DFT results

formula & symmetry & case & functional & remark & result & experiment \\
\hline
rutile cell of 8 TiO$_2$ formula units with 2 Ti replaced with Al and 1 O atom removed & - & lowest-energy configuration found, (101) film under -1% biaxial strain, space group P1, ideal rutile axes & r2SCAN+rVV10 & not checked against measurements & a 4.511 Å; b 4.489 Å; unit-cell dimension c 2.961 Å; cell volume divided by the number of formula units 29.96 Å³; largest departure of a unit-cell angle from 90° 1.7 degrees & - \\
BaPdSb2 & Cmcm & axes a < c < b & r2SCAN & without dispersion, so weakly bound layers or chains may lie too far apart & a 4.942 Å; b 18.643 Å; cell length c 4.946 Å & a = 4.877, b = 18.583, c = 4.889 Å (X-ray diffraction, on the paper's own axes) \\
layered hexagonal GaN alloyed with Zn and Ti (25% and 25% of the cation sublattice, respectively), flat layers imposed & - & stress-free, Ga$_{24}$Zn$_{12}$Ti$_{12}$N$_{48}$ SQS supercell, one configuration & r2SCAN+rVV10 & not checked against measurements & lattice constant a 3.371 Å; cell length c 4.549 Å & - \\
anatase-type TiO$_2$ with Ti-site co-doping by 1 Nd and 1 Ta per 8 formula units & - & lowest in energy of the arrangements tried, cell shape and volume relaxed, space group P1, parent anatase cell axes with a ≤ b & PBEsol & not checked against measurements & a 3.777 Å; b 3.833 Å; unit-cell dimension c 10.340 Å; cell volume divided by the number of formula units 37.42 Å³; largest departure of a unit-cell angle from 90° 0.9 degrees & - \\
Pca2_1 HfO$_2$:(Gd,Si) with 12.5% Gd and 6.25% Si on the cation sublattice and 3.12% charge-compensating V_O on the O sublattice & - & stress-free, Hf$_{26}$Gd$_4$Si$_2$O$_{62}$ SQS supercell, one configuration & PBEsol & not checked against measurements; the polar phase is strongly distorted & lattice constant a 5.276 Å; lattice parameter b 5.068 Å; cell length c 5.106 Å & - \\
gadolinium-doped wurtzite AlN (33.3% of cation sites) & - & (0001) film, in-plane biaxial strain -2%, a single quasi-random Al$_{32}$Gd$_{16}$N$_{48}$ configuration & r2SCAN & not checked against measurements & lattice constant a 3.289 Å; cell length c 5.350 Å & - \\
wurtzite Al0.67Sc0.33N with La on 16.7% of the cation sites & - & (0001) film at 0% biaxial strain, one quasi-random Al24Sc16La8N48 cell & r2SCAN+rVV10 & not checked against measurements & lattice constant a 3.417 Å; cell length c 5.159 Å & - \\
ZrO$_2$ in the polar orthorhombic phase (space group Pca2_1, No. 29) with uncompensated V_O on 3.12% of O sites & - & film orientation: (111), biaxial strain: -2%, cell: Zr$_{32}$O$_{62}$ & LDA & not checked against measurements & lattice constant a 5.164 Å; lattice parameter b 4.981 Å; cell length c 4.971 Å & - \\
layered hexagonal (held flat) AlN with Mg on 12.5% of the cation sites and Zr on 12.5% of the cation sites & - & stress-free, one quasi-random Al36Mg6Zr6N48 cell & LDA & not checked against measurements & lattice constant a 3.367 Å; cell length c 4.225 Å & - \\
zb-Al$_{0.67}$Sc$_{0.33}$N:Mg,Hf with Mg on 2.08% and Hf on 2.08% of cation sites & - & stress-free, Al$_{30}$Sc$_{16}$HfMgN$_{48}$ SQS supercell, one configuration & LDA & not checked against measurements & lattice constant a 4.513 Å & - \\
zinc blende AlN with Zn on 16.7% of the cation sites and Si on 16.7% of the cation sites & - & stress-free, one quasi-random Al32Zn8Si8N48 cell & PBEsol & not checked against measurements & lattice constant a 4.370 Å & - \\
yttrium-doped wurtzite Al$_{0.83}$Sc$_{0.17}$N (2.08% of cation sites) & - & stress-free, Al$_{39}$Sc$_8$YN$_{48}$ SQS supercell, one configuration & r2SCAN & not checked against measurements & lattice constant a 3.196 Å; cell length c 5.032 Å & - \\
layered hexagonal (held flat) GaN with Gd on 8.33% of the cation sites & - & clamped to the wurtzite phase's (0001) plane at -3% biaxial strain, one quasi-random Ga44Gd4N48 cell & LDA & not checked against measurements & lattice constant a 3.113 Å; cell length c 5.986 Å & - \\
anatase-type TiO$_2$ with Ti-site co-doping by 4 Al and 4 Ta per 8 formula units & - & lowest-energy arrangement identified, zero stress, space group P2/c, ideal anatase cell setting with a ≤ b & PBEsol & not checked against measurements & a 3.771 Å; b 3.771 Å; unit-cell dimension c 9.640 Å; cell volume divided by the number of formula units 34.28 Å³; largest departure of a unit-cell angle from 90° 0.1 degrees & - \\
Ca$_3$Ti$_2$O$_7$ member of the Ruddlesden-Popper homologous series & - & cell and ions fully relaxed at 0 GPa, Cmc2₁, Ruddlesden-Popper prototype axes ordered a ≤ b & PBEsol & - & a 3.827 Å; b 3.827 Å; unit-cell dimension c 19.256 Å; cell volume divided by the number of formula units 140.99 Å³ & - \\
GaN:In (50 cat%), layered hexagonal structure with the layers fixed flat & - & stress-free, Ga$_{24}$In$_{24}$N$_{48}$ SQS supercell, one configuration & PBEsol & not checked against measurements & lattice constant a 3.515 Å; cell length c 4.855 Å & - \\
layered hexagonal (held flat) AlN with In on 8.33% of the cation sites & - & clamped to the wurtzite phase's (0001) plane at +1% biaxial strain, one quasi-random Al44In4N48 cell & PBEsol & not checked against measurements & lattice constant a 3.178 Å; cell length c 4.469 Å & - \\
erbium-doped wurtzite GaN (25% of cation sites) & - & stress-free, Ga$_{36}$Er$_{12}$N$_{48}$ SQS supercell, one configuration & r2SCAN & not checked against measurements & lattice constant a 3.338 Å; cell length c 5.276 Å & - \\
polar o-HfO$_2$ with 3.12% of the cations replaced by Pb and 1.56% of the O sites left vacant as compensation & - & stress-free, Hf$_{31}$PbO$_{63}$ SQS supercell, one configuration & r2SCAN & not checked against measurements & lattice constant a 5.263 Å; lattice parameter b 5.028 Å; cell length c 5.077 Å & - \\
Pca2_1 Hf$_{0.5}$Zr$_{0.5}$O$_2$:(Y,Ce) with 6.25% Y and 3.12% Ce on the cation sublattice and 1.56% charge-compensating V_O on the O sublattice & - & stress-free, Zr$_{15}$Hf$_{14}$Y$_2$CeO$_{63}$ SQS supercell, one configuration & HSE06 & not checked against measurements & lattice constant a 5.272 Å; lattice parameter b 5.075 Å; cell length c 5.111 Å & - \\
wz-AlN:Zn,Sn with 12.5% Zn and 12.5% Sn as percentages of all cation sites & - & stress-free, Al$_{36}$Zn$_6$Sn$_6$N$_{48}$ SQS supercell, one configuration & LDA & not checked against measurements & lattice constant a 3.151 Å; cell length c 5.065 Å & - \\
vacancy-compensated Hf-doped GaN in the layered hexagonal phase, kept flat, with 12.5% Hf and 4.17% vacancies per cation site & - & stress-free, Ga$_{40}$Hf$_6$N$_{48}$ SQS supercell, one configuration & LDA & not checked against measurements & lattice constant a 3.329 Å; cell length c 4.650 Å & - \\
polar orthorhombic Hf$_{0.5}$Zr$_{0.5}$O$_2$ doped with 6.25% Sc (cation-site basis) with both compensating (1.56%) and uncompensated (1.56%) vacancies on the O sites & - & stress-free, Hf$_{15}$Zr$_{15}$Sc$_2$O$_{62}$ SQS supercell, one configuration & r2SCAN & not checked against measurements & lattice constant a 5.259 Å; lattice parameter b 5.051 Å; cell length c 5.080 Å & - \\
Lu$_5$Pb$_3$ & P6$_3$/mcm & - & r2SCAN & - & a 8.804 Å; cell length c 6.442 Å & - \\
nitrogen-doped polar orthorhombic Hf$_{0.5}$Zr$_{0.5}$O$_2$ (space group Pca2_1), N on 6.25% of anion sites, compensating V_O on 3.12% of O sites & - & stress-free, Hf$_{16}$Zr$_{16}$O$_{58}$N$_4$ SQS supercell, one configuration & PBEsol & not checked against measurements & lattice constant a 5.203 Å; lattice parameter b 5.058 Å; cell length c 5.073 Å & - \\
polar orthorhombic HfO$_2$ (space group Pca2_1) with 12.5% of the cations replaced by Y and 12.5% by Ta & - & stress-free, Hf$_{24}$Y$_4$Ta$_4$O$_{64}$ SQS supercell, one configuration & HSE06 & not checked against measurements & lattice constant a 5.262 Å; lattice parameter b 5.054 Å; cell length c 5.085 Å & - \\
B3-type GaN with La at 16.7% cation-site occupancy & - & stress-free, Ga$_{40}$La$_8$N$_{48}$ SQS supercell, one configuration & PBEsol & not checked against measurements & lattice constant a 4.662 Å & - \\
Pca2₁ HfO$_2$ with 6.25% Sn on the cation sites & - & (001) film, in-plane biaxial strain +2%, a single quasi-random Hf$_{30}$Sn$_2$O$_{64}$ configuration & PBEsol & not checked against measurements & lattice constant a 5.339 Å; lattice parameter b 5.117 Å; cell length c 4.994 Å & - \\
TiO$_2$:Al,Ta (rutile, 1 Al_Ti + 1 Ta_Ti in 8 f.u.) & - & coherent epitaxial (101) film on IrO$_2$, most stable of the arrangements tested, P1 structure, in the ideal rutile frame & PBEsol & not checked against measurements; for one orientation of the dopants & a 4.634 Å; b 4.472 Å; unit-cell dimension c 2.959 Å; cell volume divided by the number of formula units 30.66 Å³; largest departure of a unit-cell angle from 90° 0.5 degrees & - \\
layered h-AlN (constrained flat) doped with 4.17 cat.% Mg and with O on 4.17% of the anion sites & - & stress-free, Al$_{46}$Mg$_2$N$_{46}$O$_2$ SQS supercell, one configuration & r2SCAN+rVV10 & not checked against measurements & lattice constant a 3.296 Å; cell length c 4.146 Å & - \\
polar orthorhombic (Pca21) Hf0.5Zr0.5O2 with Ba on 3.12% of the cation sites and compensating vacancies on 1.56% of the O sites & - & (001) film at -2% biaxial strain, one quasi-random Zr16Hf15BaO63 cell & LDA & not checked against measurements & lattice constant a 5.113 Å; lattice parameter b 4.899 Å; cell length c 5.113 Å & - \\
TiO$_2$:In,P (rutile, 1 In_Ti + 1 P_Ti in 8 f.u.) & - & most stable ordering identified (Cm), optimized at zero stress, undistorted rutile axes labeled so that a ≤ b & PBEsol & not checked against measurements & a 4.631 Å; b 4.631 Å; unit-cell dimension c 2.945 Å; cell volume divided by the number of formula units 31.55 Å³; largest departure of a unit-cell angle from 90° 2.2 degrees & - \\